Formula & Space group & System & Method & Result & experimental value \\
\hline
PbSnTe$_{2}$ & P4/mmm & - & r2SCAN+rVV10 & magnetic moment 0.00 μB/atom & - \\
LiSn & Fd-3m & - & G0W0 from r2SCAN & G0W0 electron lifetime at 2 eV 5.2 fs; G0W0 electron inelastic scattering length at 2 eV 4.0 nm; G0W0 electron inelastic scattering length at 5 eV 1.8 nm; inelastic lifetime τ of 2 eV holes in the G0W0 approximation 7.2 fs; hole λ$_{inel}$ (2 eV, G₀W₀) 5.5 nm & - \\
BaSrMo$_{2}$O$_{6}$(2 0 1) surface & P4/mmm & - & DFT (r2SCAN) & electron work function 2.48 eV & - \\
Zr$_{3}$GeO$_{8}$ & I$\bar{4}$2m & - & hybrid DFT (HSE06) & calculated minimum direct band gap 5.94 eV & - \\
InAs(3 1 1) surface & - & - & DFT (r2SCAN) & surface formation energy 0.73 J/m^2 & InAs (F-43m): surface energy 0.43 J/m² (single crystal, (110) face, indentation) \\
Sc$_{2}$Si & Pnma & - & optB86b-vdW & magnetic moment 0.00 μB/atom & - \\
Ti8Al4C3O & P-3m1 & - & DFT (r2SCAN) & calculated band gap E$_{g}$ 0.00 eV & - \\
CuZn$_{2}$AlTe$_{4}$ & I$\bar{4}$2m & - & r2SCANh & calculated minimum direct band gap 2.25 eV; bandgap calculated with spin–orbit coupling (SOC) 2.05 eV; mass per unit volume 5.44 g/cm³; E$_{compound}$ − E$_{competing}$ phases 0 meV atom⁻¹ & - \\
SrCu$_{2}$S$_{2}$ & I4$_{1}$/amd & - & DFT (r2SCAN) & G 17 GPa; Young modulus 46 GPa & - \\
Sc$_{4}$HfN$_{4}$ & I4/m & - & DFT (r2SCAN) & V/N 12.8 Å³ per atom & - \\
CuSbS$_{2}$ & Pnma & - & an independent-particle absorption spectrum (r2SCAN, shifted to HSE06's gap) & calculated absorption onset relative to the band gap 0.23 eV; birefringence at 589 nm 0.184; refractive index at a wavelength of 589 nm 4.12 & - \\
K$_{2}$NaBP$_{2}$ & C2/m & - & hybrid DFT (HSE06) & calculated minimum direct band gap 2.57 eV; mass per unit volume 1.76 g/cm³; E$_{compound}$ − E$_{competing}$ phases -2 meV atom⁻¹ & - \\
AgFeV$_{2}$O$_{7}$ & P$\bar{1}$ & - & r2SCAN+U & mass per unit volume 4.42 g/cm³; E$_{compound}$ − E$_{competing}$ phases -3 meV atom⁻¹ & - \\
Mo$_{3}$S$_{3}$Br & R$\bar{3}$ & - & DFT (r2SCAN) & V/N 19.9 Å³ per atom & volume 19.46 Å³/atom (diffraction) \\
CaPtO$_{3}$ & Cmcm & element: Ca & r2SCAN, harmonic & r2SCAN rms vibrational amplitude of Ca per Cartesian direction at 298 K 0.073 Å & - \\
Ti$_{10}$Ga$_{3}$Sb$_{3}$ & Fmm2 & - & DFT (r2SCAN) & bulk modulus K 126 GPa & - \\
Ag$_{2}$MnSiSe$_{4}$ & Pmn2$_{1}$ & - & DFT (r2SCAN) & maximum phonon frequency ω$_{max}$ at the Gamma point (no NAC) 420 cm⁻¹; fraction of the total IR intensity in the strongest line 23 %; I$_{IR}$ of the most intense line 368 km/mol per formula unit; total IR intensity per unit volume 8.04 km/mol per Å³; position of the strongest IR band 382 cm⁻¹ & - \\
BiRhTe & P213 & - & perturbation theory (r2SCAN) & ε$_{∞}$ used in AMSET 31.9 & - \\
ZnAlSbTe & R3m & - & hybrid DFT (HSE06) & lattice thermal conductivity along the most conductive direction at 300 K from the Boltzmann transport equation with HSE06 16.01 W/(m K) & - \\
MnNi6As & P4/mmm & - & r2SCAN, with independent particles & Im(ñ) of the film at 193 nm 1.94; film refractive index at 193 nm 1.45 & - \\
Sr$_{3}$AlAs$_{3}$(1 0 0) surface & Cmce & - & r2SCAN+rVV10 & surface formation energy 0.59 J/m^2 & - \\
ZnSc$_{4}$N$_{3}$ & P6$_{3}$/mmc & - & G0W0 from r2SCAN & G0W0 electron lifetime at 2 eV 4.3 fs; G0W0 electron inelastic scattering length at 2 eV 1.2 nm; G0W0 electron inelastic scattering length at 5 eV 0.3 nm & - \\
SrZrF6 & Cmme & - & r2SCAN+rVV10 & V/N 13.6 Å³ per atom & - \\
SrSn$_{3}$ & R$\bar{3}$m & - & DFT (r2SCAN) & G 14 GPa; Young modulus 36 GPa & - \\
MgZnS$_{2}$ & P$\bar{4}$m2 & - & hybrid DFT (HSE06) & lattice thermal conductivity along the most conductive direction at 300 K from the Boltzmann transport equation with HSE06 18.71 W/(m K) & - \\
LaRh$_{3}$Sb$_{2}$ & C2/m & - & DFT (r2SCAN) & magnetic moment 0.00 μB/atom & - \\
ScMo$_{2}$O$_{6}$ & P2$_{1}$/c & - & DFT (r2SCAN) & V/N 11.3 Å³ per atom & - \\
Nb$_{2}$BS MAX phase & - & - & DFT (r2SCAN) & root mean square Fermi velocity 6.56 10⁵ m/s; a-axis plasma energy ħω_p 5.27 eV; plasma frequency along the b axis 5.27 eV; plasma frequency along the c axis 4.43 eV & - \\
BaMn$_{2}$O$_{4}$ & P2$_{1}$/m & - & r2SCAN+U & maximum local moment m$_{max}$ 3.34 Bohr magnetons; magnetization 0.00 T; energy by which FM order is favored over the best competing order -72 meV per magnetic atom & - \\
Al$_{2}$Se$_{3}$ & Cc & - & DFT (r2SCAN) & mass per unit volume 3.81 g/cm³; E$_{compound}$ − E$_{competing}$ phases -44 meV atom⁻¹; cohesive energy 3.96 eV/atom & density 3.91 g/cm³ (monoclinic); Al2Se3 (phase not stated): cohesive energy 3.93 eV per atom (heats of formation) \\
BaGa(BO$_{3}$)F$_{2}$ & P$\bar{6}$2c & - & DFT (r2SCAN) & a-axis lattice thermal conductivity at 300 K (r2SCAN, phonon BTE) 2.56 W/(m K); lattice thermal conductivity along the b axis at 300 K (BTE, r2SCAN) 2.56 W/(m K); r2SCAN BTE lattice thermal conductivity along c at 300 K 2.54 W/(m K); κ-weighted median phonon MFP (r2SCAN, BTE, 300 K) 18.0 nm; κ$_{L}$ (avg., isotopically pure, 300 K, r2SCAN-BTE) 2.59 W/(m K); proportion of heat-carrying phonon scattering due to four-phonon interactions in an r2SCAN BTE calculation at 300 K 8.9 % & - \\
Cs2MgSnTe4 & I-42m & - & DFT (r2SCAN) & formation energy -0.95 eV/atom & - \\